First-principles data

PtAuSe2 in P2/m
functional: r2SCAN
DOS near EF (about ±0.2 eV): 0.242 states/eV per atom

scandium aluminum nitride (ScAl3N4) in Amm2, no. 38, atomic ordering with Amm2 symmetry
functional: revTPSS
50th-percentile optical transition energy: 7.008 eV

Ag2InGaSeTe3 in P1, no. 1, P1 ordering, 50% unlike pairs
functional: r2SCAN
energy relative to the P1 ordering with 67% unlike pairs: 39.38 meV atom⁻¹

chalcopyrite silver gallium sulfide in I-42d, no. 122, +0.8% (100) biaxial strain
functional: r2SCAN
conduction-band effective mass: 0.18 m_e

Au8Ag2InGa in C2/m, Immm order
functional: HSE06
calculated E_gap: 0.00 eV

Cu2ZnGeTe4 in Ama2
functional: r2SCAN
crystallographic density Dx: 5.918 g/cm3
mean nearest-neighbour distance: 2.577 Å
unit-cell parameter a: 8.521 Å
lattice parameter b: 8.526 Å
length of lattice vector c: 11.98 Å
expt.: Cu2ZnGeTe4 (stannite, I-42m): density 6.067 g/cm³ (300 K, X-ray)

titanium niobium silicide (Ti3NbSi2) in Cmmm, no. 65
functional: LDA
remark: doubtful: it includes the strain energy of another functional's geometry
ΔE relative to the Fmm2 configuration: 12.37 meV atom⁻¹

intermetallic Ta5W4Co in P4/mmm, no. 123
functional: HSE06
calculated E_gap: 0.00 eV

Ba2Ti13O22 in Cmce
functional: LDA
remark: doubtful: it includes the strain energy of another functional's geometry
formation energy per atom: -3.39 eV/atom

intermetallic CuAg4Zn4 in I4/mmm, no. 139, with the lattice vectors of AuAg4Zn4
functional: HISS
calculated E_gap: 0.00 eV

MoAs2 (molybdenum diarsenide) in Cmc2_1, no. 36, -2% (001) biaxial strain
functional: r2SCAN
cell volume per atom: 16.7 Å3/atom
expt.: unstrained MoAs2 (C2): volume 16.77 Å³/atom (diffraction)

Cu2ZnTiS2Se2 in Fmm2
functional: BEEF-vdW
lowest zone-center optical phonon frequency (negative if imaginary): 61.12 cm⁻¹

Fe2Al3Ga in C2
functional: PBEsol
cell volume per atom: 12.7 Å3/atom

Ti3NbCN3 in Amm2
functional: PBEsol
Debye temperature from elastic constants: 869.8 K

rutile-type nickel fluoride
functional: PBEsol+SOC
remark: not the ground state
magnetic moment: 0.67 μB/atom

Fe2Pt3Ni2 in Cm
functional: optPBE-vdW
magnetic moment: 1.13 μB/atom

Mg2SnSiN4 in I-4, -1% uniaxial strain along [001]
functional: PBEsol
remark: without LO-TO splitting
maximum zone-center phonon frequency (no LO-TO splitting): 769 cm⁻¹

TiSi in P213, on the lattice of MnSi
functional: r2SCAN
DOS near EF (about ±0.2 eV): 0.679 states/eV per atom

calcium magnesium oxide (Ca3MgO) in Pm-3m, no. 221
functional: MACE-MPA-0 (machine-learned potential)
formation energy per atom: -1.17 eV/atom

In2GeS5 in P1, no. 1
functional: HSE06
formation energy per atom: -0.47 eV/atom

potassium scandium bismuth sulfide (K2Sc2Bi2S) in I4/mmm, no. 139
functional: r2SCAN+rVV10
formation energy per atom: -1.18 eV/atom

C6H11AuCl2S3 in P2_12_12_1, no. 19
functional: HSE06+D3
unit-cell parameter a: 8.383 Å
lattice parameter b: 9.187 Å
length of lattice vector c: 15.03 Å
crystallographic density Dx: 2.566 g/cm3
mean nearest-neighbour distance: 1.336 Å
d_min(H–first shell): 1.089 Å
expt.: a = 8.44, b = 9.092, c = 14.985 Å (173 K, diffraction, on the paper's own axes)

CsRbI2O6 in Pm, no. 6
functional: mBJ
energy at which optical absorption first reaches 10 per micrometre: 4.635 eV
589 nm reflectivity: 7.834 %
RI at 589 nm: 1.777
extinction coefficient κ (λ = 589 nm): 0.000
RI at 193 nm: 1.740
extinction coefficient κ (λ = 193 nm): 0.546

WGe2 (tungsten digermanide) in I4/mmm, no. 139, -2.4% (110) biaxial strain
functional: HSE12s
calculated E_gap: 0.00 eV